First-principles data

Mg3Pb4Se7 (C2/m, #12), (100) surface plane, 8.3 Å film by r2SCAN -> E_vac − E_VBM 5.27 eV
Ruddlesden-Popper Sr2TiO4 (I4/mmm), W substituting for Ti, 1 in 9 by GAM (remark: doubtful: it includes the strain energy of another functional's geometry) -> substitution energy E_sub 3.89 eV
Ti2Pd2In (P4/mbm) by SOGGA (remark: doubtful: it includes the strain energy of another functional's geometry) -> E_f -0.52 eV atom⁻¹
NaHgPbSb (F-43m, #216), Sn dopant on a Sb site, 1 in 8 by PBEsol (remark: doubtful) -> substitution energy E_sub 0.23 eV
Ti2SiMoC4 (P3m1, #156), Pb dopant on a Si site (site 1 of 2), 1 in 6 by r²SCAN+rVV10 -> mean density of states in a window of roughly ±0.4 eV centred on EF 0.361 states/eV per atom
FeAl3Si2 (Pbcn, #60), Ga dopant on an Al site (10-fold site), 1 in 12 by HSEsol -> mean density of states in a window of roughly ±0.4 eV centred on EF 0.214 states/eV per atom
Cu3Ga3SiSe8 (P-4, #81), Mn dopant on a Cu site (site 2 of 2), 1 in 6 by HSE06 (remark: doubtful: the moment doesn't fit the electron count, so bands are partly filled on this k-mesh) -> theoretical largest gap near EF 1.666 eV, theoretical energy gap between occupied and unoccupied states 0.000 eV, total magnetic moment per cell 4.5 μB, maximum local spin moment 4.397 μB
BeHg3Zn2Te6 (Cm, #8), neutral vacancy on the Zn sublattice (site 1 of 2), 36-atom cell, from the pure elements by r2SCAN -> defect formation energy 2.07 eV
Y2PbTe4 (C2/m, #12), (001) surface plane, 6.8 Å film by HSE06 -> E_vac − E_VBM 5.87 eV
ordered PtS0.6Se1.2Te0.2 (P3m1, #156), neutral Se on the S site (site 3 of 3), 45-atom cell, from the pure elements by PET-OMAD-S (machine-learned potential) (remark: doubtful: it includes the strain energy of another functional's geometry) -> defect formation energy -0.08 eV
ZrNiGe (Pnma, #62) by r²SCAN+rVV10 -> E_f -0.85 eV atom⁻¹
ZrReS4, neutral vacancy on the S sublattice (site 2 of 3) in a sheet, 36-atom cell, from the pure elements by r²SCAN+SOC (remark: doubtful: it includes the strain energy of another functional's geometry) -> defect formation energy 2.80 eV
Ti2Nb3N5 (C2/m, #12), (010) surface plane, 6.5 Å film by r2SCAN (remark: doubtful: the cell's symmetry or starting geometry may have kept it from a lower structure) -> surface energy per unit area 1.51 J/m^2
VRhSb (F-43m, #216), (110) surface plane, 4.2 Å film by r2SCAN (remark: doubtful) -> work function φ 4.52 eV
BaPd2Al3 (P6/mmm, #191), Ag dopant on a Pd site, 1 in 12 by HSE06 -> mean density of states in a window of roughly ±0.4 eV centred on EF 0.514 states/eV per atom
cinnabar-type mercuric oxide by HSE06+D3(BJ) -> theoretical largest gap near EF 2.687 eV, theoretical energy gap between occupied and unoccupied states 2.687 eV; vs measured: HgO (Pnma): band gap = 1.9 eV (powder)
Hf2InB2 (Cmmm, #65), (110) surface plane, 12.1 Å film by r²SCAN+SOC -> surface energy per unit area 2.25 J/m^2
Ca2Ta2O7 (Fd-3m), H substituting for O (next to 4 Ca), 1 in 28 by r2SCAN (remark: doubtful: the moment doesn't fit the electron count, so bands are partly filled on this k-mesh) -> total magnetic moment per cell 0.774 μB, maximum local spin moment 0.133 μB
CaPt4Al6 (P-6m2, #187), neutral Al on the Pt site (10-fold site), 66-atom cell, from the pure elements by HSE06 (remark: doubtful: it includes the strain energy of another functional's geometry) -> defect formation energy 1.93 eV
Li4CuNCl2 (Immm, #71), (100) surface plane, 7.2 Å film by HSEsol -> E_vac − E_VBM 4.08 eV
ordered In0.125Ga0.875P0.25As0.75 (Cmm2, #35), neutral vacancy on the As sublattice (site 2 of 3), 32-atom cell, from the pure elements by optB88-vdW (remark: doubtful: it includes the strain energy of another functional's geometry) -> defect formation energy 2.02 eV
Na2BeGeAs2 (P3m1, #156), neutral vacancy on the As sublattice (next to 3 Ge), 54-atom cell, from the pure elements by PET-OMat-S (machine-learned potential) -> defect formation energy 1.91 eV
Ba2Mg6In (C2/m, #12), Sr dopant on a Ba site, 1 in 8 by HSE06 -> substitution energy E_sub 0.05 eV
LaAuGaAl2 (Imm2, #44), (100) surface plane, 4.3 Å film by r2SCAN (remark: doubtful) -> mean density of states in a window of roughly ±0.2 eV centred on EF 0.498 states/eV per atom